First-principles data

rhombohedral ordered In$_{0.6}$Al$_{0.4}$As$_{0.4}$Sb$_{0.6}$ (R3m) | PET-MAD-S 1.6 (machine-learned potential) | elastic constant C44: 22.31 GPa | Poisson's ratio (Hill average): 0.289 | Vickers hardness (empirical estimate): 3.736 GPa | longitudinal speed of sound in a polycrystal: 4.058 km/s | transverse speed of sound in a polycrystal: 2.209 km/s | elastic Debye temperature: 236.3 K
wurtzite GaN (P63mc), (10-10) surface, 11.0 Å film | revPBE+D3(BJ) | electron affinity: 3.86 eV; vs measured: electron affinity 4.06 eV ((10-10) face, scanning tunnelling spectroscopy in vacuum)
cubic ordered Ba$_{0.75}$Ca$_{0.25}$TiO$_3$ (Im$\bar{3}$m) | DFT (PBE) (remark: doubtful) | hole mass (harmonic mean over directions): 1.162 m_e
monoclinic VTiHf$_2$O$_8$ (Pm), P on the O site (site 3 of 8), 1 in 16 | DFT (PBEsol) | net spin moment of the cell: 1 μB | largest spin moment on one atom: 0.614 μB
chalcopyrite-type SnZnSb$_2$, (110) surface plane, 6.7 Å film | r²SCAN+rVV10 (remark: doubtful: it includes the strain energy of another functional's geometry) | surface energy: 0.67 J/m2
tetragonal Ni$_2$Co$_2$FeAl$_3$ (I4mm), neutral Ni vacancy defect, 32-atom cell | DFT (PBEsol) | mean outward shift of the defect site's first shell of neighbours: -0.033 Å | largest shift of a host atom: 0.099 Å
monoclinic AlGa$_4$P$_2$N$_3$ (Cm) | DFT (PBE) | mean distance from P to its 4 nearest neighbours: 2.310 Å | mean distance from N to its 4 nearest neighbours: 2.023 Å
trigonal ordered TiSTe$_{0.25}$Se$_{0.75}$ (P3m1), freestanding sheet, 3 layers | PBE+D3(BJ) | mean distance to the nearest neighbour: 2.464 Å | height between the outermost atoms: 15.12 Å | mean spacing of the layers: 5.913 Å
glaserite-type K$_{1.5}$Na$_{0.5}$CrO$_4$, neutral O vacancy defect (site 2 of 2), 28-atom cell | DFT (PBE) (remark: doubtful) | largest spin moment on one atom: 1.099 μB
monoclinic ordered LuTa$_{0.5}$Nb$_{0.5}$O$_4$ (P2), neutral Lu vacancy defect (site 2 of 2), 24-atom cell, from the pure elements | DFT (PBE) (remark: doubtful: it includes the strain energy of another functional's geometry) | formation energy: 14.01 eV
alpha-Ga$_2$O$_3$ (R$\bar{3}$c), (0001) surface plane, 9.0 Å film | PBEsol+D3 | ionization energy: 6.75 eV
trigonal ordered Ga$_{0.5}$Al$_{0.5}$P$_{0.5}$As$_{0.5}$ (P3m1), (11$\bar{2}$0) surface plane, 5.9 Å film | HSE06@PBE | electron affinity: 4.21 eV
WMoS2Se2 (P-6m2) | SCAN (remark: doubtful: it includes the strain energy of another functional's geometry) | formation energy: -0.73 eV/atom
ε-InAu$_3$ | PET-OMat-S (machine-learned potential) | formation energy: -0.14 eV/atom
cubic ordered BaTe$_{0.25}$Se$_{0.75}$ (Pm$\bar{3}$m) | MACE-MPA-0+D3(BJ) (machine-learned potential) | shear modulus (Hill average): 23.52 GPa | Young's modulus (Hill average): 59.03 GPa | highest zone-centre vibration of the computed cell: 130.3 cm⁻¹ | energy of mixing from BaTe and BaSe in the Fm-3m structure: 29.67 meV/atom | Poisson's ratio (Hill average): 0.255 | longitudinal speed of sound in a polycrystal: 3.767 km/s
In2Ga3Sb5 (P1), neutral In vacancy (site 1 of 2), 30-atom cell | DFT (PBE) (remark: doubtful: the moment doesn't fit the electron count, so bands are partly filled on this k-mesh) | net spin moment of the cell: 0.553 μB | largest spin moment on one atom: 0.046 μB
Al3GaAs4 (P-43m) | DFT (PBEsol) | lattice constant a: 5.678 Å | density: 4.085 g/cm³ | mean distance to the nearest neighbour: 2.458 Å | mean distance from Al to its 4 nearest neighbours: 2.458 Å
SbBr3 (R-3), Sn substituting for Sb, 1 in 8 | r²SCAN+D3(BJ) | substitution energy: 0.02 eV
rock-salt NaCl (Fm-3m), (110) surface, 6.0 Å film | DFT (PBE) | mean distance to the nearest neighbour: 2.788 Å | distance between the film's outermost nuclei: 4.002 Å | shortest distance between two atoms: 2.739 Å
Gd$_2$O$_3$, slab model of the (0001) surface, about 12 Å thick, with Se for the outermost O | WC | net magnetic moment: 2.80 μB/atom
Pb4Te3Se (Pm-3m) | rev-vdW-DF2 | density: 8.027 g/cm³ | mean distance to the nearest neighbour: 3.220 Å | lattice constant a: 6.439 Å | mean distance from Se to its 6 nearest neighbours: 3.220 Å | mean distance from Te to its 6 nearest neighbours: 3.220 Å
rutile TiO$_2$ (P4$_2$/mnm) | SevenNet-l3i5 (machine-learned potential) | volume: 10.7 Å³/atom; vs measured: volume 10.38 Å³/atom (diffraction)
orthorhombic Cu$_2$MoTi (Pmn2$_1$) | DFT (PBE) | lattice constant a: 4.405 Å | lattice constant b: 4.803 Å | lattice constant c: 5.306 Å | density: 8.014 g/cm³ | mean distance to the nearest neighbour: 2.593 Å | shortest distance between two atoms: 2.592 Å
tetragonal ordered Hg$_{0.8}$Zn$_{0.2}$Te (I$\bar{4}$m2) | DFT (PBE) | bulk modulus: 36 GPa